InP (indium phosphide), (110) face, 16.7 Å thick film by PBEsol → surface energy 0.70 J/m2 [measured: surface energy = 0.86 J/m² ((110) face, fracture surface energy)]
GaAlSb2 (R3m), neutral Ga-on-Sb antisite (next to 3 Al and 1 Ga), 28-atom cell by PBE+D3(BJ) → net spin moment of the cell 0.000 μB, largest spin moment on one atom 0.000 μB
WMo3S2Se6 (P3m1), neutral Se self-interstitial, 36-atom cell, chemical potentials of the pure elements by LDA (remark: doubtful: it includes the strain energy of another functional's geometry) → formation energy 2.60 eV
MgSnO3 (magnesium tin oxide) (R32), Ga incorporated on the Sn sublattice, Ga doping level: 12.5% by PBEsol → lattice constant a 5.233 Å, lattice constant c 14.14 Å, mean distance from the doped site to its 6 nearest neighbours 2.037 Å, change in volume per atom -1.224 %
Zr2TiPtSi4 (zirconium titanium platinum silicide) (Pm), Zn incorporated on the Si sublattice (next to 2 Si, 2 Ti and 3 Zr), Zn doping level: 25% by PBE → lattice constant a 5.267 Å, lattice constant b 3.810 Å, lattice constant c 6.642 Å, mean distance from the doped site to its 7 nearest neighbours 2.690 Å, change in volume per atom -1.395 %
WS2 (P63/mmc) by PBE → calculated smallest direct gap 1.828 eV [measured: smallest direct gap = 1.97 eV (spectroscopic ellipsometry)]
KInTe2 (potassium indium telluride) (I4/mcm) by PBEsol → lattice constant a 8.561 Å, lattice constant c 7.275 Å, density 5.097 g/cm³, mean distance to the nearest neighbour 3.028 Å, mean distance from In to its 4 nearest neighbours 2.826 Å [measured: a = 8.52, c = 7.39 Å]
LiCNS (P63mc), Pb substituting for Li, 1 in 8 by PBEsol → lattice constant a 4.262 Å, lattice constant c 11.05 Å, mean distance from the doped site to its nearest neighbour 2.311 Å, change in volume per atom 6.996 %
CsYCdSe3 (Cmcm), Al substituting for Cd, 25% Al by r²SCAN → lattice constant a 4.282 Å, lattice constant b 16.12 Å, lattice constant c 11.13 Å, mean distance from the doped site to its 4 nearest neighbours 2.395 Å, change in volume per atom -0.255 %
Au-Cu-Sn compound AuCuSn2 (Pnnm), (001) face, 4.4 Å thick film by optB88-vdW (remark: doubtful) → density of states within about 0.2 eV of the Fermi level 0.563 states/eV per atom
Na2Te (Fm-3m) by PBEsol → lattice constant a 7.244 Å [measured: a = 7.32 Å (CaF2 type)]
diaspore (HAlO2) (Pnma), (110) surface, 5.5 Å film by PBE (remark: doubtful: the cells may differ in a second way, such as a distortion that only some of them made, so their differences needn't come from the stated change) → electron affinity 3.52 eV
HfSSe (P-3m1), P incorporated on the S sublattice, P doping level: 12.5% by r2SCAN+D3(BJ) → lattice constant a 3.685 Å, lattice constant c 11.86 Å, mean distance from the doped site to its 3 nearest neighbours 2.556 Å, change in volume per atom -1.528 %
NbV, (010) film, about 14 Å thick ({110} on the underlying cubic axes), with Cr for the outermost V by PBEsol → work function 4.49 eV
Nb2AsP (Imm2), (010) face, 11.9 Å thick film by r2SCAN+D3(BJ)-ATM → surface energy 2.91 J/m2
HfZrSnSe6 (hafnium zirconium tin selenide) (P312) by PET-OMat-S+D3(BJ) (machine-learned potential) → elastic constant C44 14.22 GPa, Poisson's ratio (Hill average) 0.260
L10 NiPt (P4/mmm) by WC (remark: doubtful: it includes the strain energy of another functional's geometry) → formation energy -0.08 eV/atom [measured: Pt0.5Ni0.5 (alloy, Fm-3m): formation enthalpy = -9.264 kJ/mol (298 K, solid solution, from solid Pt and Ni)]
Ti-Ta-Ni compound TiTaNi4 (F-43m), Hf incorporated on the Ti sublattice, substituted fraction x = 1/4 by PBE → lattice constant a 6.769 Å, mean distance from the doped site to its 16 nearest neighbours 2.865 Å, change in volume per atom 1.360 %
AgTaS3 (silver tantalum sulfide) (Cmcm), Re incorporated on the Ta sublattice, substituted fraction x = 1/6 by PBE → lattice constant a 3.349 Å, lattice constant b 14.41 Å, lattice constant c 7.738 Å, mean distance from the doped site to its 8 nearest neighbours 2.527 Å, change in volume per atom -1.137 %
Sn5SiC6 (P31m) by PBEsol → electron effective mass 0.17 m_e
rutile SnO2, Bi incorporated on the Sn sublattice, (001)-oriented, in-plane biaxial strain of +3%, 1 of 8 sites doped by PBE+D3 → calculated widest gap near the Fermi level 0.791 eV, calculated gap between filled and empty levels 0.000 eV [measured: undoped SnO2 (P42/mnm): band gap = 3.64 eV]
ZrCrCN (P3m1) by r²SCAN → magnetic moment 0.55 μB/atom
HfSn3Se8 (hafnium tin selenide) (P2/m), 2D slab, 1-layer slab by LDA (remark: doubtful: it includes the strain energy of another functional's geometry) → formation energy -0.50 eV/atom
Cd4ZnTe5 (cadmium zinc telluride) (P1) by PBEsol → volume 32.9 Å³/atom
Pd-Ag-Sn compound Pd2AgSn2 (P3m1) by PET-OMat-S (machine-learned potential) → shear modulus (Hill average) 25.95 GPa, Young's modulus (Hill average) 71.44 GPa, elastic constant C11 135.3 GPa, elastic constant C12 86.43 GPa, elastic constant C13 70.18 GPa, elastic constant C33 143.4 GPa
Cr-Tl compound Cr2Tl (I4/mmm) by PBEsol → lattice constant a 3.033 Å, lattice constant c 9.548 Å, density 11.66 g/cm³, mean distance to the nearest neighbour 2.537 Å, shortest distance between two atoms 2.383 Å
Mn (Fm-3m), (001) face, 14.0 Å thick film by LDA (remark: doubtful) → density of states within about 0.2 eV of the Fermi level 1.707 states/eV per atom
YSc2In3N6 (yttrium scandium indium nitride) (C2/m), (100) face, 4.9 Å thick film by PBEsol → work function 4.23 eV
TiTaNbC3 (titanium tantalum niobium carbide) (P3m1) by PET-MAD-S 1.6 (machine-learned potential) → shear modulus (Hill average) 161.1 GPa, Young's modulus (Hill average) 394.0 GPa, elastic constant C11 441.9 GPa, elastic constant C12 113.7 GPa, elastic constant C13 156.0 GPa, elastic constant C33 396.6 GPa
SnGeSSe (R3m) by r²SCAN → volume 24.7 Å³/atom
In2TeSe (R3m) by r2SCAN+D3(BJ) → lowest optical phonon at the zone centre (negative if imaginary) 37.32 cm⁻¹
Li-Mg compound Li5Mg (P-62m), (10-10) face, 18.3 Å thick film by PBEsol → mean distance to the nearest neighbour 3.007 Å, distance between the film's outermost nuclei 17.12 Å, shortest distance between two atoms 2.959 Å